Calculations on PtCo<sub>2</sub>Fe<sub>3</sub> [No. 10] ((001) plane strained biaxially by -0.75%) with PBE yield a first-shell Pt bond distance (max.) of 2.679 Å and a lattice strain perpendicular to the (001) planes of 0.637 %. Calculations on ordered Cd<sub>0.25</sub>Zn<sub>0.75</sub>O [No. 8] (P = 4 GPa) with PBE yield a reciprocal of the direction-averaged inverse hole effective mass of 0.246 m_0. With PBEsol, we obtain for ordered Ba<sub>0.5</sub>Ca<sub>0.5</sub>ZrO<sub>3</sub> [No. 121] (at the lattice parameters of BaCaTi<sub>2</sub>O<sub>6</sub>) a computed direct band gap of 4.046 eV. With PBEsol, we obtain for Ta<sub>2</sub>HfC<sub>3</sub> [No. 11] an E<sub>form</sub> of -0.83 eV/atom. Calculations on Ga<sub>3</sub>NO<sub>3</sub> [No. 176] ((10-10) plane strained biaxially by -2.4%) with PBEsol yield a strain-induced change in total energy of 10.22 meV atom⁻¹ and a half-trace of the in-plane stress tensor (compression negative) of -5.078 GPa. With PBEsol, we obtain for ordered Hf<sub>0.25</sub>Ti<sub>0.75</sub>O<sub>2</sub> [No. 12] a reciprocal of the direction-averaged inverse hole effective mass of 2.999 m_0. As measured, TiO2 (P42/mnm) has a volume of 10.39 Å³/atom (diffraction). With PET-OMat-S (machine-learned potential), we obtain for TiO<sub>2</sub>(B) [No. 12] an average volume per atom of 12.2 Å^3/atom. Calculations on As<sub>2</sub>YB<sub>3</sub>N<sub>6</sub> [No. 156] (P = 8 GPa) with LDA yield an average DOS within approximately ±0.4 eV of the Fermi level of 0.242 states/eV per atom. Calculations on AlIn5N6 [P31m] with HSE06@PBE yield a computed electronic band gap of 1.05 eV. In experiments on NbO2 (I41/a) at ambient pressure, the band gap is 0.88 eV. Calculations on rutile NbO2 [P42/mnm] (at 12 GPa) with r2SCAN yield a computed electronic band gap of 0.00 eV. With PET-OMAD-S+D3(BJ) (machine-learned potential), we obtain for ordered Mg<sub>0.25</sub>Cd<sub>0.375</sub>Hg<sub>0.375</sub>S [No. 16] an incompressibility of 63 GPa. Calculations on CdP<sub>4</sub> [No. 14] with LDA yield an E<sub>form</sub> of -0.06 eV/atom. With PBEsol, we obtain for ordered Hf<sub>0.5</sub>Ti<sub>0.5</sub>Ge [No. 38] a first-shell Ti bond distance (max.) of 3.080 Å. With PBE, we obtain for Sn2SeS [P4/mmm] a computed electronic band gap of 0.00 eV. Calculations on ordered Sc<sub>0.5</sub>Al<sub>0.5</sub>N [No. 123] ((110) plane strained biaxially by +1.6%) with LDA (remark: without LO-TO splitting) yield a highest optical phonon frequency at Γ of 620 cm-1. As measured, unstrained HfO2 (phase not stated) has a smallest direct gap of 5.9 eV. Calculations on o-HfO<sub>2</sub> [No. 29] (+1% [100] uniaxial strain) with GW (G0W0 from PBE) yield a computed direct band gap of 6.223 eV. With PBE, we obtain for a 2D slab of VAsCl a largest local magnetic moment (spin contribution) of 0.813 Bohr magnetons. Calculations on Zn<sub>3</sub>S<sub>2</sub>Se [No. 156] with HSE06@PBE yield a computed electronic band gap of 2.50 eV. Calculations on Mn<sub>2</sub>PBr [No. 156] with revTPSS yield a magnetization M of 0.03 Bohr magnetons per atom. Calculations on ScRbOSe [No. 25] with PBEsol yield an electron band mass of 0.42 m_0. With PBEsol, we obtain for FeBiS<sub>3</sub> [No. 160] (P = 4 GPa) an average volume per atom of 17.9 Å^3/atom. With PBE, we obtain for Al<sub>4</sub>C<sub>2</sub>Ge [No. 160] (P = 3 GPa) an average volume per atom of 14.2 Å^3/atom. With PBE, we obtain for ordered Hg<sub>0.2</sub>Zn<sub>0.8</sub>S [No. 160] (applied [0001]–[11-20] shear of +2.4%) an electron band mass of 0.14 m_0. Calculations on Cd2Zn2S3Se [P3m1] with Stillinger-Weber (force field) yield a Hill-averaged shear modulus G<sub>H</sub> of 39.50 GPa, a Hill-averaged Young's modulus of 99.92 GPa, a c<sub>11</sub> of 124.0 GPa, a c<sub>12</sub> of 45.24 GPa, a c<sub>13</sub> of 41.24 GPa and a c<sub>33</sub> of 133.8 GPa.